Si7C (space group P-43m, No. 215) by DFT-r2SCAN → ρ 2.50 g/cm^3, decomposition energy ΔE_d (compound minus competing phases) 261 meV/atom, cohesive energy (E_coh) 4.85 eV atom⁻¹, N(E_F) 0.02 per eV per atom
gallium sesquiselenide (Ga2Se3) (space group Cmc21, No. 36) by r2SCAN with independent particles and HSE06's gap, at long wavelengths → long-wavelength birefringence in the independent-particle approximation 0.166, independent-particle refractive index in the long-wavelength limit 2.74; vs experiment: Ga2Se3 (F-43m): refractive index 2.7 (Wemple-DiDomenico fit to the index from reflectance below the gap)
Zn9Ga4Te11 (space group Pmm2, No. 25) by r2SCAN+rVV10 with independent particles and HSE06's gap, where absorption reaches 1 per μm (remark: 0.35 eV above the gap) → absorption onset (α = 1 μm⁻¹) 1.26 eV
ordered Hg0.25Zn0.75Sb2(103) surface (space group P21, No. 4) by r2SCAN+rVV10 (remark: perhaps lowered by a distortion) → surface energy per unit area 0.5 J m-2